CGaNb$_{2}$ (R$\bar{3}$m, #166) by DFT (r2SCAN) → electrical resistivity at 300 K 33.4 uOhm cm
Y3ZnGa3Ge2 (P-62m) by hybrid DFT (HSE06) → density of states within about 0.2 eV of the Fermi energy 0.253 states/eV per atom
N$_{2}$Ti$_{3}$ (R3m, #160), lattice fixed to that of Hf$_{3}$N$_{2}$ by DFT-PBEsol → density of states within about 0.2 eV of the Fermi energy 0.897 states/eV per atom, orientationally averaged unscreened plasma frequency 2.295 eV, ρ × λ (directional average) 20.06 10⁻¹⁶ Ω m²
Sc2SiGe (Amm2) by DFT (r2SCAN) → atomic volume 18.5 Å3/atom
CdO (Fm-3m), -2.25% biaxial strain in the (110) plane, other dimensions held by PET-OMAD-S (machine-learned potential) (remark: without LO-TO splitting) → highest Γ-point phonon frequency 322 cm-1; vs expt.: unstrained CdO (rocksalt, Fm-3m): highest zone-centre phonon = 262 cm⁻¹ (infrared measurements)
BrI$_{3}$O$_{4}$Y$_{4}$ (Cm, #8) by r2SCAN+D3(BJ) → atomic volume 23.0 Å3/atom
TaMoAuPt (Pmmm) by DFT (r2SCAN) → ΔH$_{f}$ -0.20 eV atom⁻¹
AuPdY$_{2}$ (Fm$\bar{3}$m, #225), lattice fixed to that of Y$_{2}$RhPd by HSEsol → density of states within about 0.2 eV of the Fermi energy 0.515 states/eV per atom, mean carrier speed at the Fermi energy 7.256 10⁵ m/s
cubic BaNbO$_{3}$, at p = 10 GPa by PET-OMAD-S (machine-learned potential) → atomic volume 12.9 Å3/atom; vs expt.: BaNbO3 (Pm-3m) at ambient pressure: volume = 13.18 Å³/atom (diffraction)
CdPb$_{4}$S$_{6}$Sn (P$\bar{3}$m1, #164) by hybrid DFT (HSE06) → atomic volume 25.1 Å3/atom
Ti3C2N (P-3m1), on the lattice of Zr3C2N by DFT (r2SCAN) → bulk resistivity × MFP, c direction 27.85 10⁻¹⁶ Ω m²
Al$_{2}$In$_{2}$P$_{3}$Sb (R3m, #160), (11$\bar{2}$0) biaxial strain, ε = +2% by HISS → computed bandgap 1.25 eV
AlAs$_{3}$In$_{3}$N (Cm, #8) by DFT-PBEsol → lowest zone-centre optic mode frequency (negative when imaginary) 36.87 cm-1
Co2AlSi (Fm-3m), +1.6% biaxial strain in the (110) plane by HISS → lowest zone-centre optic mode frequency (negative when imaginary) 250.1 cm-1
ordered YP$_{0.75}$Sb$_{0.25}$ (Cmmm, #65), lattice fixed to that of Y$_{4}$As$_{3}$Sb by hybrid DFT (HSE06) (remark: without LO-TO splitting) → highest Γ-point phonon frequency 276 cm-1
Hg$_{2}$MgO$_{3}$ (P3m1, #156) by DFT-PBEsol (remark: without LO-TO splitting) → highest Γ-point phonon frequency 576 cm-1
ordered Sc$_{0.25}$Al$_{0.75}$N (Amm2, #38) by GLLB-SC → computed bandgap 5.43 eV
ordered Mg$_{0.8}$Zn$_{0.2}$Te (R3m, #160) by vdW-DF2 → effective mass of electrons 0.13 mₑ
Bi$_{2}$IrLiO$_{6}$ (R3, #146), (11$\bar{2}$0) biaxial strain, ε = -3.6% by DFT-PBEsol (remark: without LO-TO splitting) → highest Γ-point phonon frequency 648 cm-1
BPtRh$_{2}$Sc (P4/mmm, #123) by hybrid DFT (HSE06) → density of states within about 0.2 eV of the Fermi energy 0.032 states/eV per atom
IrSnTe (P2$_{1}$/c, #14), (001) biaxial strain, ε = -4.5% by DFT (r2SCAN) → unit cell dimension a 6.400 Å, lattice parameter b 6.309 Å, lattice parameter c 6.866 Å, mass density 11.37 g/cm³, average distance from each atom to its closest neighbor 2.575 Å, smallest first-neighbour distance of tellurium 2.562 Å
Cd2HgSe3 (P3m1) by DFT (r2SCAN) → mass density 6.303 g/cm³, average distance from each atom to its closest neighbor 2.660 Å, unit cell dimension a 4.352 Å, lattice parameter c 10.64 Å, average of the 4 shortest interatomic distances from the Se site 2.663 Å
AgCuF$_{6}$ (P312, #149), [11$\bar{2}$0], [1$\bar{1}$00] shear strain component = +3.6% by DFT-PBEsol → magnetic moment 0.00 μ_B/atom
TeSbBr (P3m1) by r2SCAN+D4 → computed smallest direct gap 1.030 eV
Ca$_{2}$O$_{6}$SrTe (R$\bar{3}$, #148) by DFT-PBEsol → lowest zone-centre optic mode frequency (negative when imaginary) 141.6 cm-1, relative permittivity ε$_{r}$ (electronic contribution, averaged over directions) 3.620, orientationally averaged refractive index in the long-wavelength limit 1.903, optical anisotropy Δn (n$_{e}$ − n$_{o}$) 0.004
AgBa$_{2}$Cu$_{3}$O$_{4}$ (C2/m, #12) by MACE-MPA-0 (machine-learned potential) → K$_{0}$ 59 GPa
YV2Ga2 (I4/mmm) by DFT (r2SCAN) → ΔH$_{f}$ -0.35 eV atom⁻¹
I$_{6}$TiV (P$\bar{3}$1m, #162) by DFT (LDA) (remark: not the ground state; doubtful: it includes the strain energy of another functional's geometry) → ΔH$_{f}$ -1.01 eV atom⁻¹
ordered AlAs$_{0.5}$Sb$_{0.5}$ (P$\bar{4}$m2, #115), -1% strain applied along the [110] axis by DFT-PBEsol → ΔE vs. the undeformed cell 0.499 meV/atom, uniaxial stress (tension positive) -0.607 GPa
Nb2Si (I4/mcm) by MS0 → atomic volume 16.2 Å3/atom
AuMgPtSc (P4mm, #99) by DFT-PBEsol → elastic modulus C$_{13}$ 95.95 GPa, elastic modulus C$_{33}$ 140.4 GPa, elastic modulus C$_{44}$ 57.17 GPa, orientationally averaged unscreened plasma frequency 6.420 eV, intraband plasma frequency ω$_{p}$ (E ∥ ab) 6.238 eV, c-axis unscreened plasma energy 6.769 eV
Cd4MgZnSe5Te (Cm) by DFT (LDA) (remark: doubtful: it includes the strain energy of another functional's geometry) → energy of mixing ΔE$_{mix}$ (reference states: Cd$_{4}$Zn$_{2}$Se$_{5}$Te and Cd$_{4}$Mg$_{2}$Se$_{5}$Te, both in space group Cm) 10.05 meV/atom